formula & space group & theory & remark & ΔHf [eV atom⁻¹] & measured \\
\hline
AsDy2O2 & I4/mmm, #139 & DFT (r2SCAN) & - & -2.87 & - \\
ordered Mg0.6Hg0.4S0.2Se0.8 & R3m, #160 & r²SCAN+SOC & - & -1.01 & - \\
LiCdAs & P63mc & PBEsol+D3(BJ) & - & -0.41 & - \\
Cu5MoNbTi & P4/mmm, #123 & PET-OMat-S (machine-learned potential) & - & 0.07 & - \\
C2InMgTi4 & P-6m2, #187 & PET-MAD-S 1.6 (machine-learned potential) & - & -0.71 & - \\
Ca6ZrS8 & Fm-3m & DFT (PBEsol) & - & -2.10 & - \\
ordered Mg0.5Zn0.5GeP2 & I-4, #82 & PET-OMat-S (machine-learned potential) & - & -0.26 & - \\
Mo4SeTe7 & Cm & r²SCAN+rVV10 & - & -0.35 & - \\
Ge3Si8Sn & P3m1, #156 & DFT (r2SCAN) & - & 0.06 & - \\
CuIrS2 & P21/m, #11 & DFT (PBEsol) & - & -0.32 & - \\
ordered Cs0.5Rb0.5Cl & P4/mmm, #123 & r²SCAN+D4 & doubtful: it includes the strain energy of another functional's geometry & -2.25 & - \\
BiNbO4 & I41/a & DFT (LDA) & doubtful: it includes the strain energy of another functional's geometry & -2.47 & - \\
CaRhSi & P4/nmm, #129 & DFT (r2SCAN) & - & -0.89 & - \\
InS4SbZn & Imma, #74 & PET-MAD-S 1.6+D3(BJ) (machine-learned potential) & - & -0.68 & - \\
In4BNP4 & R3m & hybrid DFT (HSE06) & - & 0.06 & - \\
AgCu3Rh & Cm, #8 & DFT (r2SCAN) & - & 0.12 & - \\
ordered AlP0.4As0.6 & C2, #5 & vdW-DF-C09 & - & -0.53 & - \\
ordered Cd0.5Zn0.5In2O4 & F-43m, #216 & DFT (LDA) & doubtful: it includes the strain energy of another functional's geometry & -1.75 & - \\
indium orthoniobate (InNbO4) & F-43m, #216 & MACE-MPA-0 (machine-learned potential) & - & -2.16 & - \\
C4PtSi4Sn & P3m1, #156 & DFT (r2SCAN) & - & -0.07 & - \\
O12Ta2Y5 & C2/m, #12 & hybrid DFT (HSE06) & - & -3.48 & - \\
LiPd2Pt & P4/mmm, #123 & r²SCAN-L & - & -0.32 & - \\
N4TiY3 & Pm, #6 & DFT (r2SCAN) & - & -1.74 & - \\
Ru2SiGe3 & P3m1 & DFT (r2SCAN) & - & 0.17 & - \\
IrTiV2 & F-43m, #216 & RPA@r²SCAN & - & -0.50 & - \\
NbSe8Te3 & C2/m, #12 & DFT (LDA) & doubtful: it includes the strain energy of another functional's geometry & -0.17 & - \\
MoPt2Ta & Pmmm, #47 & DFT (PBEsol) & - & -0.50 & - \\
Nb3Pd2 & I4/mmm, #139 & r²SCAN+rVV10 & - & -0.27 & - \\
CuTlSe2 & I-42d & hybrid DFT (HSE06) & doubtful: it includes the strain energy of another functional's geometry & -0.32 & formation enthalpy = -0.2519 eV/atom (298 K, EMF with liquid electrolyte) \\
AgBaCa2 & P4/mmm, #123 & DFT (PBEsol) & - & -0.12 & - \\
Ca2RhZn3 & R-3m, #166 & rVV10 & - & -0.43 & - \\
ordered SbAsTe0.5Se2.5 & Cm, #8 & rVV10 & - & -0.13 & - \\